crystal, space group, observed, method, mean atomic volume [Å³/atom]
Al₂Ag₅Y, Immm, -, DFT (r2SCAN), 19
TiSrGeO₅, C2/c, TiSrGeO5 (P21/c): volume 12.75 Å³/atom (diffraction), DFT (r2SCAN), 13